Calculated properties

| Crystal | Space group | System | Method | Remark | Result | lab value |
|---|---|---|---|---|---|---|
| InGa5BAs7 | R3m | - | PET-OMAD-S+D3(BJ) (machine-learned potential) | - | volume 21.4 Å³ per atom | - |
| HgTe | P42/mnm | - | DFT-r2SCAN | - | volume 37.5 Å³ per atom | HgTe (F-43m): volume 33.50 Å³/atom (diffraction) |
| NbAg2Au | I4/mmm | - | DFT-PBEsol | without LO-TO splitting | top optical phonon 203 cm⁻¹ | - |
| BeSe | P42/mnm | +1% uniaxial strain parallel to [001] | DFT-PBEsol | - | volume 17.9 Å³ per atom | - |
| In5P2AsNSb | Cm | - | PET-OMat-S (machine-learned potential) | - | bulk modulus 55 GPa | - |
| Ba2IrCu | Amm2 | - | MACE-MPA-0 (machine-learned potential) | - | bulk modulus 36 GPa | - |
| wurtzite InN | - | +3% uniaxial strain parallel to [1-100] | GFN1-xTB (tight binding) | - | energy relative to the unstrained cell 4.040 meV/atom; uniaxial stress, positive in tension 2.500 GPa | - |
| K3Ta2BiO9 | P-3m1 | - | DFT-HSE06 | - | volume 13.1 Å³ per atom | - |